r2SCAN predicts that Ga2Ge2O7 (space group P21/c) has a shear modulus of elasticity of 56 GPa and an E-modulus of 146 GPa.

PBEsol gives Bi24Nb2O41 (space group P222) a theoretical density of 8.99 g/cc and an E_hull (compound itself excluded from the hull) of 29 meV per atom.

r2SCAN+rVV10 gives MoSeS (space group P-3m1) a volume of 19.5 Å^3/atom.

vdW-DF3-opt2 gives Sc4SbTe3 (space group P63/mmc) a theoretical density of 5.66 g/cc, an E_hull (compound itself excluded from the hull) of -1 meV per atom and a total DOS at the Fermi energy of 0.58 per eV per atom.

HSE06 gives NdMoBO6 (space group P21/c) (remark: 4f levels left out) a computed smallest valence-to-conduction band separation at the same k-point of 5.25 eV.

r2SCAN predicts that Zn4Ta2O9 (space group P-3c1) has a theoretical density of 7.77 g/cc, an E_hull (compound itself excluded from the hull) of 31 meV per atom and a cohesive energy of the solid of 5.46 eV per atom.

r2SCAN gives Cu2ZnSiSe2S2 (space group P1) (temperature: 300) a maximum directional lattice thermal conductivity at 300 K from the Boltzmann transport equation with r2SCAN of 5.29 W/(m·K), an average LTC at 300 K excluding isotope scattering, from r2SCAN Boltzmann transport calculations of 5.06 W/(m·K), a r2SCAN BTE 4ph share of heat-carrying phonon scattering at T = 300 K of 10.7 %, a κ-weighted median phonon MFP (r2SCAN, BTE, 300 K) of 127.0 nm, a phononic thermal conductivity κ_ph parallel to the crystallographic a axis at 300 K from the BTE at the r2SCAN level of 5.04 W/(m·K) and a b-axis lattice thermal conductivity at 300 K from the Boltzmann transport equation with r2SCAN of 4.89 W/(m·K).

r2SCAN gives Fe5Co (space group Cmmm) a formation energy of -0.09 eV per atom.

Boltzmann equation in r2SCAN gives In3GaN4 (space group Cm) a Wigner coherence term as a fraction of the total lattice thermal conductivity at 300 K (r2SCAN, Boltzmann transport) of 0.00 %, a lattice thermal conductivity anisotropy ratio κ_max/κ_min at 300 K (BTE, r2SCAN) of 1.20, a lowest principal lattice thermal conductivity at 300 K from the phonon Boltzmann equation with r2SCAN force constants of 52.48 W/(m·K), a ⟨Γ/ω⟩ (phonon BTE, r2SCAN, 300 K) of 0.30 % and a r2SCAN direction-averaged lattice thermal conductivity κ_L at 300 K of 57.3 W/(m·K).

r2SCAN predicts that B2 IrGa has a shear modulus of elasticity of 69 GPa and an E-modulus of 188 GPa.

r2SCAN predicts that Hf2Zn3 (space group Cmcm) has a median-to-maximum ratio of the plasma frequencies along the three principal axes of 0.77, a planar-surface α_s of 46 %, a T_vis (daylight, 10 nm thick film) of 36 %, a plasmonic quality factor −ε_1/ε_2 at 633 nm of 0.08, a R at 633 nm of 48 % and a difference in reflectivity between polarization directions at a wavelength of 633 nm of 12 points.

HSE06 gives Cu2BeGeS4 (space group I-4) a computed smallest valence-to-conduction band separation at the same k-point of 2.33 eV.

PBEsol gives orthorhombic lithium thiogallate (temperature: 300) a κ_L in the highest-conductivity direction (BTE, PBEsol, 300 K) of 10.69 W/(m·K), a directionally averaged isotopically pure lattice thermal conductivity κ_lat at 300 K from the Boltzmann transport equation with the PBEsol functional of 9.71 W/(m·K), a proportion of heat-carrying phonon scattering caused by 4-phonon interactions at 300 K (Peierls-Boltzmann equation, DFT-PBEsol) of 12.6 %, a thermal-conductivity-weighted median phonon mean free path Λ_50 at 300 K (Boltzmann transport, PBEsol) of 84.0 nm, a PBEsol lattice thermal conductivity κ_a at T = 300 K from the Peierls–Boltzmann equation of 9.20 W/(m·K) and a lattice thermal conductivity along the b axis at 300 K from the Boltzmann transport equation with PBEsol of 8.73 W/(m·K). When it is measured, the thermal conductivity is 9.108 W/(m K) (along b, 296.7 K, laser flash).

r2SCAN+rVV10 predicts that the (112) surface of CIF3 (space group Cmce) has a surface energy of 0.09 J m⁻².

phonons alone in r2SCAN, at 300 K predicts that Ba3Pt7B2 (space group R-3m) has an electron λ_mfp (300 K, r2SCAN) of 11.5 nm.

r2SCAN gives Ti3Zn2O (space group P4132) (remark: the magnetic order is undecided) a total magnetic moment per atom of 0.26 μB per atom.

HSE06 gives Tl2GeSe3 (space group P-1) a computed band gap of 1.77 eV. In the lab, it shows a band gap of 1.7 eV (triclinic).

r2SCAN predicts that the (110) surface of LuMnGe2 (space group Cmmm) has a workfunction of 3.46 eV.

r2SCAN with the gap of HSE06, with independent particles gives Cu2HgSiSeS3 (space group Cm) a highest principal refractive index n_max (1310 nm) of 2.86.

r2SCAN gives ScRuB4 (space group Cmmm) a formation energy of -0.68 eV per atom.

r2SCAN gives the (100) surface of Nb6FeAl (space group Pm-3) a surface energy of 2.48 J m⁻².

r2SCAN predicts that AcBN2 (space group P-1) has a volume of 14.0 Å^3/atom.

Boltzmann equation in PET-MAD, on a structure that the potential relaxed and DFT didn't gives strontium stannate (space group R-3) (temperature: 300) a mean phonon thermal conductivity κ_ph at 300 K from the Peierls-Boltzmann equation with a learned interatomic potential of 6.60 W/(m·K), a lattice thermal conductivity along the most conductive direction at 300 K from the Boltzmann transport equation with a machine-learned potential of 6.95 W/(m·K), a lattice thermal conductivity along the least conductive direction at 300 K (BTE, machine-learned potential) of 5.91 W/(m·K), a max-to-min anisotropy ratio of the phonon thermal conductivity at 300 K from BTE calculations with a machine-learned force field of 1.18, a MLIP-BTE average κ_lat at 300 K with no isotope scattering of 6.64 W/(m·K) and an avg. phonon linewidth/frequency (300 K, BTE, ML potential) of 1.92 %. As measured, SrSnO3 (Pnma) has a thermal conductivity of 4.5 W/(m K) (polycrystal, 295 K).

HSE06 predicts that ZnGa4As4S (space group R3m) has a computed smallest valence-to-conduction band separation at the same k-point of 1.50 eV.